Simulation summary

ordered Mg0.5Zn0.5 (Pm-3m) / r2SCAN / calculated band gap 0.00 eV; vs experiment: Mg0.5Zn0.5 (phase not stated): band gap 0 eV (metallic, no gap)
ordered CuIn0.4Al0.6O2 (P-1) / DD-r2SCANH with spin-orbit coupling / calculated band gap 3.15 eV
Dy2MoSiO8 (I-4m2) / HSE06 (remark: 4f levels left out) / calculated band gap 3.20 eV
BaPbTi2O6 (P4mm) / HSE06 / calculated band gap 2.86 eV
KCaP (Pnma) / HSE06 / calculated band gap 2.70 eV
Zr2Co2PbBi (P-4m2) / r2SCAN / calculated band gap 0.00 eV
ordered GaSb0.25As0.75 (I-42m) / HSE06 / calculated band gap 1.08 eV; vs experiment: GaSb0.25As0.75 (alloy, F-43m): band gap 1.08 eV (film, 300 K, photoemission)
YSiCl5 (C2/m) / HSE06 / calculated band gap 4.30 eV
ZrS2Cl2 (P21/c) / HSE06+D3 / calculated band gap 2.19 eV
Sn2TeO7 (P-1) / HSE06 / calculated band gap 2.48 eV
gamma-platinum dibismuthide / r2SCAN+rVV10 / calculated band gap 0.00 eV; vs experiment: band gap 0 eV (trigonal layered, metallic, no gap)
defect chalcopyrite zinc aluminum selenide / vdW-DF-cx / calculated band gap 2.21 eV; vs experiment: band gap 3.52 eV (13 K, optical energy gap)
NaVO2(OH)2 (Fdd2) / r2SCAN / calculated band gap 3.89 eV
Na2PbZn3Cl12 (P-31m) / rev-vdW-DF2 / calculated band gap 1.62 eV
LiCu (Pm-3m) / r2SCAN+rVV10 / calculated band gap 0.00 eV
t-sodium thiophosphate / r2SCAN / calculated band gap 2.68 eV; vs experiment: band gap 4.05 eV (powder, UV-vis diffuse reflectance)